{"formula": "TiS2", "case": "Sb-for-Ti substitution (Sb_Ti) in a sheet, site fraction 1/12", "xc": "LDA", "a [Å]": 3.357, "separation of the outermost nuclei along the surface normal [Å]": 2.854, "average bond length at the dopant site (6 nearest neighbors) [Å]": 2.517, "areal strain based on area per atom [%]": 2.539}
{"formula": "KCdSb", "sg": "P4/nmm", "case": "S substituting for Sb, 1 in 8", "xc": "r2SCAN", "a [Å]": 4.881, "cell parameter along the c axis [Å]": 8.062, "average bond length at the dopant site (4 nearest neighbors) [Å]": 2.892, "relative change in mean atomic volume [%]": -0.452}
{"formula": "CsMn2P2", "sg": "I4/mmm", "xc": "PBEsol", "a [Å]": 3.750, "cell parameter along the c axis [Å]": 14.47, "experiment": "a = 4.095, c = 14.204 Å (298 K, X-ray powder diffraction)"}
{"formula": "ZrAlB4", "sg": "Pmmm", "case": "Cd-for-Al substitution (Cd_Al), biaxial ε∥ = +1% in (001) ∥ {10-10}_hex of the parent lattice, 12.5% Cd-doped", "xc": "PBE", "a [Å]": 3.143, "b lattice parameter [Å]": 3.458, "cell parameter along the c axis [Å]": 5.321, "average bond length at the dopant site (12 nearest neighbors) [Å]": 2.549, "relative change in mean atomic volume [%]": 0.423}
{"formula": "Pb2ZrTiO6", "sg": "P4mm", "case": "In-for-Pb substitution (In_Pb) (site 2 of 2), site fraction 1/8", "xc": "PBE", "a [Å]": 3.976, "cell parameter along the c axis [Å]": 9.072, "average bond length at the dopant site (4 nearest neighbors) [Å]": 2.312, "relative change in mean atomic volume [%]": 0.252}
{"formula": "MoNbSe4", "sg": "P-6m2", "xc": "rev-vdW-DF2", "a [Å]": 3.376, "cell parameter along the c axis [Å]": 12.90}
{"formula": "Si6C5Ge", "sg": "Pmm2", "case": "In-for-Si substitution (In_Si) (site 1 of 4), site fraction 1/24", "xc": "r2SCAN", "a [Å]": 3.155, "b lattice parameter [Å]": 9.818, "cell parameter along the c axis [Å]": 4.601, "average bond length at the dopant site (4 nearest neighbors) [Å]": 2.187, "relative change in mean atomic volume [%]": 2.172}
{"formula": "Ti2TaW3", "sg": "P3m1", "xc": "r2SCAN", "a [Å]": 4.509, "cell parameter along the c axis [Å]": 5.588, "volumetric mass density [g/cc]": 13.98, "mean nearest-neighbor separation [Å]": 2.741, "shortest interatomic distance d_min [Å]": 2.726}
{"formula": "PbHfO3", "sg": "Pnma", "xc": "PBEsol", "a [Å]": 5.782, "b lattice parameter [Å]": 8.163, "cell parameter along the c axis [Å]": 5.779, "volumetric mass density [g/cc]": 10.56, "mean nearest-neighbor separation [Å]": 2.171, "shortest interatomic distance d_min [Å]": 2.075}
{"formula": "In5PAs4", "sg": "Cm", "case": "Zn-for-In substitution (Zn_In) (site 1 of 5), with 20% zinc", "xc": "r2SCAN", "a [Å]": 14.00, "b lattice parameter [Å]": 4.195, "cell parameter along the c axis [Å]": 10.37, "average bond length at the dopant site (4 nearest neighbors) [Å]": 2.440, "relative change in mean atomic volume [%]": -5.131}
{"formula": "In3Ga2N5", "sg": "Cm", "case": "Zr substituting for In (site 1 of 3), 1 in 9", "xc": "PBEsol", "a [Å]": 11.31, "b lattice parameter [Å]": 3.374, "cell parameter along the c axis [Å]": 8.326, "average bond length at the dopant site (4 nearest neighbors) [Å]": 2.072, "relative change in mean atomic volume [%]": 0.659}
{"formula": "Y3Sc2InP6", "sg": "P3m1", "xc": "r2SCAN", "a [Å]": 3.922, "cell parameter along the c axis [Å]": 19.11}
{"formula": "C15 TiCo2", "sg": "Fd-3m", "case": "Sc-for-Ti substitution (Sc_Ti), with 12.5% scandium", "xc": "PBEsol", "a [Å]": 6.589, "average bond length at the dopant site (16 nearest neighbors) [Å]": 2.796, "relative change in mean atomic volume [%]": 1.170}
{"formula": "KNaI2", "sg": "R-3m", "case": "Cl-for-I substitution (Cl_I), site fraction 1/14", "xc": "PBEsol", "a [Å]": 4.685, "cell parameter along the c axis [Å]": 23.24, "average bond length at the dopant site (6 nearest neighbors) [Å]": 3.123, "relative change in mean atomic volume [%]": -2.238}
{"formula": "Mn2SbBi", "sg": "P-6m2", "case": "Pb-for-Bi substitution (Pb_Bi), with 25% lead", "xc": "PBE", "a [Å]": 4.190, "cell parameter along the c axis [Å]": 5.706, "average bond length at the dopant site (6 nearest neighbors) [Å]": 2.831, "relative change in mean atomic volume [%]": -0.716}
{"formula": "W3Mo5", "sg": "C2/m", "xc": "PBEsol", "a [Å]": 10.43, "b lattice parameter [Å]": 8.882, "cell parameter along the c axis [Å]": 2.716}